Computed values

At the the learned potential PET-OMATPES, at its own relaxed structure and not DFT's level, TiFe2GaAs (I4/mmm) shows a volume V after geometry optimisation with a machine-learned force field of 13.24 Å^3/atom, a formation energy from a machine learning potential at its own optimized geometries of -0.277 eV/atom and a ML-potential decomposition energy (negative if stable, all structures relaxed with the same potential) of 217 meV atom⁻¹.
At the r2SCAN level, monoclinic CuSO$_{4}$ (#15) shows an average volume per atom of 12.8 Å^3/atom. Experimentally, CuSO4 (Pnma) has a volume of 11.27 Å³/atom (100 K, diffraction).
According to r2SCAN, tetragonal Co$_{3}$Au$_{3}$Zn$_{2}$Ga$_{4}$ (#123) has a D$_{calc}$ of 11.80 g/cm3, a decomposition energy (negative if stable) of 61 meV atom⁻¹, an E$_{coh}$ of 3.38 eV/atom and an electronic density of states at the Fermi level N(E$_{F}$) of 0.29 per eV per atom.
According to r2SCAN with spin-orbit coupling in second variation, tetragonal WCo (#123) has an orbital magnetic moment of the most magnetic atom (r2SCAN) of 0.091 μB.
According to mBJ, orthorhombic Rb$_{2}$NiP$_{2}$ (#63) has a band gap calculated with the modified Becke–Johnson potential of 0.91 eV.
At the r2SCAN+rVV10 level, hexagonal Ca$_{2}$MgCu$_{3}$As$_{3}$ (#194) shows an average volume per atom of 18.4 Å^3/atom.
At the PBE level, trigonal Hf$_{2}$Nb$_{3}$C$_{3}$Te$_{4}$ (#156) shows a ΔH$_{f}$ of -0.64 eV/atom.
According to HSE06, trigonal Tl$_{2}$CdSc$_{2}$Te$_{5}$ (#156) has a total magnetic moment per atom of 0.00 Bohr magnetons per atom.
At the PBE level, full-Heusler DyPd2Sb shows a D$_{calc}$ of 10.43 g/cm3 and an electronic density of states at the Fermi level N(E$_{F}$) of 0.32 per eV per atom.
At the constrained RPA (on PBEsol's bands without spin) level, trigonal Ba$_{3}$NiTa$_{2}$O$_{9}$ (#164) shows a constrained-RPA on-site interaction U for the frontier d manifold of 3.3 eV, a cRPA Hund's coupling J for the frontier d bands of 0.54 eV, a U/W for the frontier d manifold in the constrained random-phase approximation of 10.23 and a ratio of the intersite electron-transfer energy cost to the hopping-induced orbital broadening of 12.55.
At the r2SCAN level, KBeMnF6 (C2/c) shows a D$_{calc}$ of 2.92 g/cm3 and an E$_{coh}$ of 4.58 eV/atom.
According to r2SCAN, hexagonal KRh$_{3}$B$_{2}$ (#191) has a D$_{calc}$ of 7.66 g/cm3, an E$_{coh}$ of 5.21 eV/atom and an electronic density of states at the Fermi level N(E$_{F}$) of 0.233 per eV per atom.
According to r2SCAN, tetragonal KVO$_{2}$ (#92) has a total magnetic moment per atom of 0.50 Bohr magnetons per atom.
At the HSE06 level, trigonal SrCd$_{2}$I$_{6}$ (#162) shows a calculated bandgap energy of 3.33 eV.
At the PBEsol+DMFT at 600 K with a fixed double counting, paramagnetic level, Ti3HgH3 (Pm-3n) (double counting: fixed, kelvin: 600) shows a PM-state E$_{gap}$ (DMFT) of 0.0 eV, a DMFT mass renormalization of 1.4, a DMFT-calculated electronic heat capacity coefficient per f.u. of 26.9 mJ/(mol K²), a maximum single-axis long-lived local moment of the paramagnetic phase from DMFT of 0.3 μB and a maximum root-mean-square z component of the instantaneous local moment in DMFT of 1.68 μB.
According to r2SCAN, triclinic KSrNbO$_{4}$ (#2) has an average volume per atom of 17.5 Å^3/atom.
At the r2SCAN level, monoclinic Ba$_{2}$IrPt$_{2}$B$_{2}$ (#12) shows a shear modulus of elasticity of 57 GPa and a Young's modulus (Y) of 148 GPa.
At the HSE06 level, CdSbS2Br (C2/m) shows a calculated bandgap energy of 2.33 eV.
At the r2SCAN+U level, orthorhombic Ba$_{2}$Co$_{4}$O$_{7}$ (#44) shows a maximum local magnetic moment of 2.73 μB, a net magnetization of 0.00 T and a min(E$_{non}$-FM) − E$_{FM}$ of -80 meV per magnetic atom.
According to r2SCAN, monoclinic MnPO$_{4}$·H$_{2}$O (#15) has a calculated smallest direct band-gap energy E$_{g}$,dir of 1.84 eV.
According to r2SCAN+rVV10, triclinic Rb$_{2}$TlBiS$_{3}$ (#2) has a bulk modulus B$_{0}$ of 19 GPa.
According to r2SCAN with spin-orbit coupling, hexagonal LiCaSb (#194) has a r2SCAN spin splitting at the valence band maximum of 0.000 meV, an α$_{R}$ (VBM, r2SCAN) of 0.00 eV Å, a conduction-band-edge spin splitting calculated with r²SCAN of 0.000 meV, a Rashba parameter at the conduction band minimum (r2SCAN) of 0.00 eV Å and a valley splitting energy at the top of the valence band with the r2SCAN meta-GGA of 0.000 meV.
According to r2SCAN+U, triclinic Fe$_{2}$O$_{3}$ (#2) has a calculated bandgap energy of 1.76 eV. In experiments on Fe2O3 (phase not stated), the band gap is 2.2 eV (bulk).
According to r2SCAN, Zr2Nb2Pb2C3 (P-3m1) has an average volume per atom of 17.4 Å^3/atom.
At the PBE level, rhombohedral NaEu$_{3}$O$_{2}$F$_{3}$ (#160) shows a ΔH$_{f}$ of -3.00 eV/atom.
According to r2SCAN+rVV10, monoclinic LaThPSe$_{3}$ (#11) has a D$_{calc}$ of 7.19 g/cm3, a decomposition energy (negative if stable) of 24 meV atom⁻¹ and an E$_{coh}$ of 5.61 eV/atom.
According to HSEsol, SrLu2ZnO5 (Immm) has a calculated bandgap energy of 4.12 eV.
At the r2SCAN+U level, orthorhombic VOBr$_{2}$ (#44) (remark: the magnetic order is undecided) shows a total magnetic moment per atom of 0.25 Bohr magnetons per atom.
According to r2SCAN, hexagonal KCr$_{3}$S$_{3}$ (#176) has an average volume per atom of 20.8 Å^3/atom.
At the PBE level, cubic K$_{2}$PdCl$_{6}$ (#225) shows a D$_{calc}$ of 2.66 g/cm3, a decomposition energy (negative if stable) of -92 meV atom⁻¹ and an E$_{coh}$ of 2.76 eV/atom.
At the r2SCAN+U level, monoclinic CuMnF$_{4}$ (#4) shows a maximum local magnetic moment of 4.24 μB, a net magnetization of 0.69 T and a min(E$_{non}$-FM) − E$_{FM}$ of -41 meV per magnetic atom.
At the HSE06 level, RbNa2P (Fm-3m) shows a calculated bandgap energy of 1.60 eV.